| formula | space group | case | observed | functional | remark | result |
|---|---|---|---|---|---|---|
| AlSnS<sub>2</sub> (aluminum tin sulfide) | R-3m, No. 166 | - | - | SCAN | - | N(E) within ~0.2 eV of E<sub>F</sub> 0.165 states/eV per atom; average Fermi velocity 9.186 10⁵ m/s |
| Hf<sub>2</sub>GaSb<sub>3</sub> (hafnium gallium antimonide) | P-4m2, No. 115 | in the Hf<sub>2</sub>SnSb<sub>3</sub> lattice | - | mBEEF | - | N(E) within ~0.2 eV of E<sub>F</sub> 0.438 states/eV per atom |
| CdSeO<sub>4</sub> | Pmn2<sub>1</sub>, No. 31 | - | CdSeO4 (phase not stated): formation enthalpy -151.3 kcal/mol (298 K) | r2SCAN | - | enthalpy of formation -0.98 eV atom⁻¹ |
| BaLaCuO<sub>4</sub> (barium lanthanum copper oxide) | I4mm, No. 107 | - | - | r2SCAN | - | lowest optical-branch frequency at the BZ center (negative for an imaginary mode) 99.22 cm^-1 |
| Mn-Cr compound MnCr<sub>7</sub> | I4/mmm, No. 139 | - | - | PBEsol | doubtful | compression modulus 245 GPa |
| Ti<sub>6</sub>RuAlC<sub>4</sub> (titanium ruthenium aluminum carbide) | P-6m2, No. 187 | - | - | PET-MAD-S 1.6 (machine-learned potential) | - | Voigt–Reuss–Hill shear modulus 98.47 GPa; E<sub>Hill</sub> 250.4 GPa; elastic stiffness coefficient c<sub>11</sub> 346.5 GPa; elastic stiffness coefficient c<sub>12</sub> 88.74 GPa; elastic stiffness coefficient c<sub>13</sub> 110.9 GPa; elastic stiffness coefficient c<sub>33</sub> 329.6 GPa |
| Zr-Mn-In compound Zr<sub>6</sub>MnIn<sub>2</sub> | P-62m, No. 189 | - | - | HSE06 | - | enthalpy of formation -0.04 eV atom⁻¹ |
| thortveitite-type Sc<sub>2</sub>Ge<sub>2</sub>O<sub>7</sub> | C2/m, No. 12 | -0.75% (100) biaxial strain | - | rigid-ion Morse (force field) | - | lowest optical-branch frequency at the BZ center (negative for an imaginary mode) 131.2 cm^-1 |
| CsSbTeO<sub>6</sub> | P312, No. 149 | - | - | AK13 | - | mean clamped-ion dielectric constant 2.712; n<sub>∞</sub> (orientational average) 1.647; optical birefringence (extraordinary minus ordinary) -0.198 |
| ZrAuInSn | Pmmm | - | - | PET-OMat-S (machine-learned potential) | - | lowest optical-branch frequency at the BZ center (negative for an imaginary mode) 54.67 cm^-1 |
| rock-salt BaS | Fm-3m | - | band gap 3.8 eV (rock salt, indirect) | HSE06 | - | theoretical energy band gap 3.14 eV |
| InSbSSe<sub>2</sub> | P3m1, No. 156 | - | - | DD-RSH-CAM | - | theoretical minimum direct energy gap 0.834 eV |
| SrHSI | P6<sub>3</sub>mc, No. 186 | in the SrHSBr lattice | - | HSE06 | - | theoretical minimum direct energy gap 5.143 eV |
| FrLi<sub>3</sub>S<sub>2</sub> (francium lithium sulfide) | P-3m1, No. 164 | - | - | r²SCAN+SOC | - | theoretical minimum direct energy gap 3.148 eV |
| CuGa<sub>2</sub>AsSe<sub>2</sub> | I-4m2, No. 119 | in the CuGa<sub>2</sub>AsTe<sub>2</sub> lattice | - | r2SCAN | - | ⟨d<sub>NN</sub>⟩ 2.548 Å; mean Se-site bond distance (CN = 4) 2.560 Å |
| Ta-Pt-Sn compound TaPt<sub>6</sub>Sn | P4/mmm, No. 123 | - | - | r2SCAN | - | mean atomic volume 16.0 Å3/atom |
| Ba<sub>2</sub>Ag<sub>2</sub>S<sub>2</sub>Se | C2/m, No. 12 | - | - | DD-RSH-CAM+SOC | - | theoretical energy band gap 2.36 eV |
| In<sub>3</sub>N<sub>2</sub>As | P3m1, No. 156 | - | - | r²SCAN-L | - | mean atomic volume 19.4 Å3/atom |
| awaruite (Ni<sub>3</sub>Fe) | - | (001) biaxial strain, ε<sub>∥</sub> = +2.4%, ε<sub>⊥</sub> = 0 | unstrained Ni3Fe (Pm-3m): ordered moment 2.97 μB (for Fe, neutron diffraction) | PBEsol | - | N(E) within ~0.2 eV of E<sub>F</sub> 0.760 states/eV per atom; average Fermi velocity 2.932 10⁵ m/s; spin polarization near the Fermi level -58.23 %; maximum spin magnetic moment on a single atom 2.934 μB; strain energy E<sub>s</sub> 17.74 meV per atom; average in-plane normal stress (+ tensile, − compressive) 10.39 GPa |
| IrPt | Pm-3m | - | - | WC | - | N(E) within ~0.2 eV of E<sub>F</sub> 1.524 states/eV per atom; average Fermi velocity 3.437 10⁵ m/s |
| Hf<sub>2</sub>SnBiSb<sub>2</sub> (hafnium tin bismuth antimonide) | Cm, No. 8 | - | - | r2SCAN | - | average distance between Sb and its 5 nearest neighbours 3.034 Å; average distance between Bi and its 5 nearest neighbours 3.009 Å |
| Cu<sub>2</sub>ZnSnS<sub>4</sub> (copper zinc tin sulfide) | P-42m, No. 111 | - | Cu2ZnSnS4 (I-4): volume 20.02 Å³/atom (293 K, diffraction) | r²SCAN+SOC | - | mean atomic volume 19.8 Å3/atom |
| YCo<sub>2</sub>Ge<sub>2</sub> (yttrium cobalt germanide) | I4/mmm, No. 139 | +3% (001) biaxial strain | - | MACE-MPA-0 (machine-learned potential) | - | strain energy E<sub>s</sub> 16.29 meV per atom; average in-plane normal stress (+ tensile, − compressive) 5.310 GPa |
| MgO (magnesium oxide) | - | +1.6% [110] uniaxial strain, lateral dimensions fixed | unstrained MgO (Fm-3m): refractive index 1.7366 (at 589 nm, isotropic) | G0W0+BSE | - | refractive index n at 589 nm with electron-hole interaction 1.778 |
| NaYS2 | P-3m1 | - | - | HSE06 | - | theoretical minimum direct energy gap 4.045 eV |
| kesterite copper zinc germanium sulfide | - | - | band gap 1.85 eV (kesterite, direct) | DD-r²SCANH | - | theoretical minimum direct energy gap 1.868 eV |
| Lu<sub>2</sub>PdPtP<sub>2</sub> (lutetium palladium platinum phosphide) | Cm, No. 8 | - | - | PBEsol | - | mean atomic volume 17.6 Å3/atom |
| Ba-Ir-Cu compound Ba<sub>2</sub>IrCu | R3m, No. 160 | (0001) biaxial strain, ε<sub>∥</sub> = +1.5%, ε<sub>⊥</sub> = 0 | - | PET-OMAD-S (machine-learned potential) | - | lowest optical-branch frequency at the BZ center (negative for an imaginary mode) 52.64 cm^-1 |
| Ca3MgPSbI2 | Pm | - | - | r²SCAN+rVV10 | - | enthalpy of formation -1.48 eV atom⁻¹ |
| CaSnSeTe | Pmm2, No. 25 | - | - | PBEsol | - | enthalpy of formation -1.06 eV atom⁻¹ |
| VNO | P21/c | - | - | PBEsol+DMFT | - | theoretical energy band gap 0.98 eV |
| Cs<sub>2</sub>SeF<sub>2</sub>Cl<sub>4</sub> | I4/mmm, No. 139 | - | - | LDA | - | electron effective mass m* 0.57 mₑ |